First-principles data

Within PET-OMat-S (machine-learned potential), the (100) surface of Ni2Ag3 (space group C2/m) (7.6 Å film) is found to have a γ_surf of 1.16 J/m2. Within r²SCAN, Ga2Al2SbAs3 (space group Pm) is found to have a directionally averaged hole effective mass (harmonic mean) of 0.136 m_e. Within GGA-PBE, a (100) slab of ZrCoH3 (zirconium cobalt hydride) (space group Cmcm) (7.1 Å film) is found to have an electronic density of states near the Fermi level (within about 0.2 eV) of 0.427 states/eV per atom, a spin polarization ratio near the Fermi energy of 27.42 % and a maximum spin magnetic moment on a single atom of 0.746 Bohr magnetons. A nanosheet of Au2WS4 (gold tungsten sulfide) (space group P-42m) (2 layers) was studied in HSE06@PBE, where its calculated minimum vertical band gap equals 1.847 eV. The (110) surface of TaNbRu2 (space group P4/mmm) (4.3 Å film) was studied in GGA-PBE, where its WF equals 4.34 eV. A neutral Ru monovacancy (V_{Ru}) in Ru-Cu-Al compound RuCuAl4 (space group I422) (24-atom cell, from the pure elements) was studied in GGA-PBEsol, where its formation enthalpy equals 2.17 eV. Within GGA-PBE, a (100) slab of La4N2Se3 (space group Pnnm) (14.4 Å film) is found to have a conduction band minimum below the vacuum level of 2.69 eV. breithauptite (nickel antimonide) was studied in GGA-PBEsol, where its atomic volume equals 16.9 Å^3/atom. Experiment gives it a volume of 17.22 Å³/atom (diffraction). A Be-for-Al substitution (Be_{Al}) in GaAl2As3 (gallium aluminum arsenide) (space group C2/m) (1 in 10) was studied in GGA-PBEsol, where its electronic density of states near the Fermi level (within about 0.4 eV) equals 0.434 states/eV per atom. SnSi4C3Ge2 (space group P3m1) was studied in PET-OMAD-S (machine-learned potential), where its K0 equals 118 GPa. Within GGA-PBE, a (001) slab of fcc cobalt (8.8 Å film) is found to have an electronic density of states near the Fermi level (within about 0.2 eV) of 1.208 states/eV per atom, a spin polarization ratio near the Fermi energy of -75.69 % and a maximum spin magnetic moment on a single atom of 1.872 Bohr magnetons. Within SCAN, the (11-20) surface of Cd2SeTe (space group P3m1) (6.7 Å film) is found to have a conduction band minimum below the vacuum level of 3.85 eV. Within r²SCAN, a Ti-for-W substitution (Ti_{W}) (site 1 of 2) in W4MoSi10 (tungsten molybdenum silicide) (space group Fmmm) (1 in 12) (remark: doubtful: it includes the strain energy of another functional's geometry) is found to have a substitutional energy of -0.19 eV. Co2B (dicobalt boride) (space group I4/mcm) was studied in GGA-PBE, where its net spin moment equals 0.68 μB per atom. When Co2B (I4/mcm) is measured, the saturation moment per atom is 0.507 μB (printed per 3d atom). A (001) slab of MnP-type zirconium monotelluride (space group Pnma) (14.0 Å film) was studied in GGA-PBEsol (remark: doubtful: it includes the strain energy of another functional's geometry), where its γ_surf equals 1.22 J/m2. Within GGA-PBE, SrNb3C6 (strontium niobium carbide) (space group R3m) is found to have a cell parameter a of 11.45 Å, a lattice parameter c of 3.374 Å, a crystal density of 5.699 g/cm³, a mean nearest-neighbor separation of 1.727 Å and a mean bond length at the Nb site for 6-fold coordination of 2.257 Å. A sheet of BiTeCl (space group P63mc) (2 layers) was studied in HSE06@PBE (remark: doubtful), where its conduction band minimum below the vacuum level equals 5.48 eV. Within HSE06@PBE, PbZr3O4F6 (space group Fm-3m) is found to have a calculated E_gap of 4.24 eV. Within GGA-PBEsol, a (110) slab of Li-Mg-Pt-Sn compound LiMgPtSn (space group F-43m) (4.5 Å film) is found to have a γ_surf of 0.95 J/m2. Na7LiSe4 (sodium lithium selenide) (space group P-43m) was studied in GGA-PBE, where its E_form equals -1.08 eV per atom. Within GGA-PBEsol, a (010) slab of InGa3N4 (indium gallium nitride) (space group Cm) (6.5 Å film) is found to have a conduction band minimum below the vacuum level of 4.44 eV. Within LDA, the (100) surface of ZrTiSi2 (space group Pmn21) (5.6 Å film) is found to have a WF of 4.13 eV. Within GGA-PBE, B2PN (space group Cm) is found to have an electron effective mass m* of 0.43 m_e. Within GGA-PBE, the (001) surface of orthorhombic BaI2 (space group Pnma) (5.4 Å film) is found to have a γ_surf of 0.03 J/m2.